Calculated properties

r²SCAN run on Nb2Si (space group I4/mcm), on the lattice of Mo2Si finished: phonon-limited resistivity at 300 K = 31.7 μΩ cm
r²SCAN run on Heusler SnPd2Lu, +2.25% shear strain between [001] and [110] finished: phonon-limited resistivity at 300 K = 42.9 μΩ cm; vs experimental value: unstrained SnPd2Lu (Fm-3m): resistivity = 64.4 μΩ cm (polycrystal, 300 K, ac van der Pauw four-probe)
GGA-PBEsol run on RuSi (space group Pnma) finished: phonon-limited resistivity at 300 K = 36.2 μΩ cm
GGA-PBEsol run on AlGaCu4TiSc (space group P4/mmm) finished: phonon-limited resistivity at 300 K = 16.0 μΩ cm
r²SCAN run on β-Al3Y finished: phonon-limited resistivity at 300 K = 19.1 μΩ cm
GGA-PBEsol run on Pd6MgY (space group P4/mmm), on the lattice of CaMgPd6 finished: phonon-limited resistivity at 300 K = 16.5 μΩ cm
r²SCAN run on Nb2Ta3VC3 (space group P3m1) finished: phonon-limited resistivity at 300 K = 24.4 μΩ cm
r²SCAN run on Al4TiY (space group F-43m), on the lattice of YScAl4 finished: phonon-limited resistivity at 300 K = 21.4 μΩ cm